BiSBr (Pnma): calculated and measured properties

### Band gap
| source | value | notes |
|---|---|---|
| r2SCAN+rVV10 | 2.01 eV | calculated |
| HSE | 2.63 eV | calculated |
| DD-r2SCANH with spin-orbit coupling | 2.36 eV | calculated |
| PBE+D3 | 1.55 eV | calculated |
| r²SCAN | 2.36 eV | calculated |
| G0W0 with spin-orbit coupling | 2.32 eV | calculated |
| rev-vdW-DF2 | 1.86 eV | calculated |
| r2SCAN+D4 | 1.97 eV | calculated |
| HSE06+D3 | 2.63 eV | calculated |
| DD-RSH-CAM with spin-orbit coupling | 2.29 eV | calculated |
| lab | 1.96 eV | optical gap, optical absorption |
| lab | 1.88 eV | SbSI type |
| lab | 1.95 eV | experimental value quoted from Springer Materials |

### Highest zone-center phonon (calculated without LO-TO splitting)
| source | value | notes |
|---|---|---|
| r2SCAN+rVV10 | 290 cm⁻¹ | calculated |
| lab | 287 cm⁻¹ | at room temperature, by Raman spectroscopy, on crystals |
| lab | 286.7 cm⁻¹ | Raman spectroscopy |